crystal & space group & system & theory & remark & result & expt. \\
\hline
Ta$_{3}$Pb & #121 & -4.5% (110) biaxial strain & HISS & - & computed E$_{gap}$ 0.00 eV & unstrained Ta3Pb (Pm-3n): band gap = 0 eV (a metal, no gap) \\
MoMn2Al5 & I4/mmm & - & optB86b-vdW & - & electronic density of states near the Fermi level (within about 0.2 eV) 0.606 states/eV per atom; spin polarisation near the Fermi level -10.97 %; largest single-site spin moment (m$_{max}$) 2.014 Bohr magnetons & - \\
W2RuCo5 & Amm2 & +3% uniaxial strain along [010] & r2SCAN & - & d$_{max}$ from W to its first coordination shell 2.651 Å; average transverse strain -0.815 % & - \\
In5CN4 & I4/m & +2.25% biaxial strain in the (110) plane, other dimensions held & GAM & - & electronic density of states near the Fermi level (within about 0.2 eV) 0.536 states/eV per atom & - \\
IrRu$_{7}$ & #225 & - & PBEsol & - & calculated density 13.90 g/cm³; mean distance to the closest neighbouring atom 2.668 Å; a-axis length 7.547 Å; average distance from the Ru site to its 12 nearest neighbors 2.668 Å & - \\
HgMnSeTe & P3m1 & - & r2SCAN & - & calculated density 6.238 g/cm³; mean distance to the closest neighbouring atom 2.689 Å; a-axis length 4.435 Å; unit-cell parameter c 14.45 Å; average distance from the Mn site to its 4 nearest neighbors 2.702 Å & - \\
C7H10O5 & P1 & - & HSE06 & - & computed direct band gap 6.653 eV & - \\
Ba2PbTe3 & P-3m1 & +2% biaxial strain in the (0001) plane & HSE06 & - & computed direct band gap 2.145 eV; strain energy 4.470 meV per atom; ⟨σ$_{∥}$⟩ (tension positive) 0.899 GPa & - \\
PtCuF$_{4}$ & #71 & - & PBEsol & - & atomic volume 13.0 Å3/atom & - \\
In2Al3P5 & R3m & +2% biaxial strain in the (0001) plane, other dimensions held & LDA & - & CBM effective mass 0.36 mₑ & - \\
BaAl$_{2}$TiO$_{6}$ & #148 & - & HSE06 & doubtful & directional harmonic mean hole mass ⟨1/m$_{h}$*⟩⁻¹ 1.912 mₑ & - \\
Cs$_{2}$NaSbO$_{4}$ & #82 & - & B1WC & - & computed E$_{gap}$ 4.35 eV & - \\
Li2SnO3 & Cmc21 & - & PBEsol & - & atomic volume 11.9 Å3/atom & - \\
Mg4In3Cd & P4/mmm & - & HSE06 & - & computed E$_{gap}$ 0.00 eV & - \\
TaCoP & #62 & - & BEEF-vdW & - & computed E$_{gap}$ 0.00 eV & - \\
Pt$_{4}$Au$_{3}$ & #146 & - & PBEsol & - & atomic volume 15.8 Å3/atom & - \\
MgGe$_{2}$O$_{5}$ & #63 & - & rigid-ion Morse (force field) & - & softest optical mode frequency at q = 0 (negative if unstable) 104.4 cm⁻¹ & - \\
CaScIn$_{6}$ & #123 & - & r2SCAN & - & enthalpy of formation -0.40 eV per atom & - \\
Ba3Mg4Zn2Sb6 & P31m & -0.8% uniaxial strain along [11-20] & PBEsol & - & directional harmonic mean hole mass ⟨1/m$_{h}$*⟩⁻¹ 0.181 mₑ; strain energy 0.386 meV per atom; uniaxial normal stress (compression negative) -0.492 GPa & - \\
CuAu-ordered copper indium sulfide & #115 & uniaxial strain ∥ [110]: +1% & HSE06 & - & atomic volume 21.5 Å3/atom & unstrained CuInS2 (I-42d): volume = 21.20 Å³/atom (diffraction) \\
Sc$_{3}$Ni$_{2}$Ag & #123 & lattice parameters set to Sc$_{3}$Pd$_{2}$Ag values & MACE-MPA-0 (machine-learned potential) & - & polycrystalline shear modulus in the Voigt-Reuss-Hill approximation 32.23 GPa; modulus of elasticity (Hill average) 82.75 GPa; elastic constant C$_{11}$ 111.9 GPa; elastic constant C$_{12}$ 34.57 GPa; elastic constant C$_{13}$ 42.54 GPa; elastic constant C$_{33}$ 110.7 GPa & - \\
alpha-PbO2-type germanium dioxide & - & - & GW (G0W0 from r²SCAN) & - & computed E$_{gap}$ 4.61 eV & GeO2 (rutile, P42/mnm): band gap = 4.6 eV \\
Zr$_{2}$Pd$_{2}$InP & #122 & - & r2SCAN & - & atomic volume 19.8 Å3/atom & - \\
Sc$_{2}$RuPt & #225 & - & vdW-DF-C09 & - & electronic density of states near the Fermi level (within about 0.2 eV) 0.297 states/eV per atom; average v$_{F}$ 5.305 10⁵ m/s; polycrystalline shear modulus in the Voigt-Reuss-Hill approximation 63.96 GPa; modulus of elasticity (Hill average) 169.9 GPa; elastic constant C$_{11}$ 235.6 GPa; elastic constant C$_{12}$ 129.7 GPa & - \\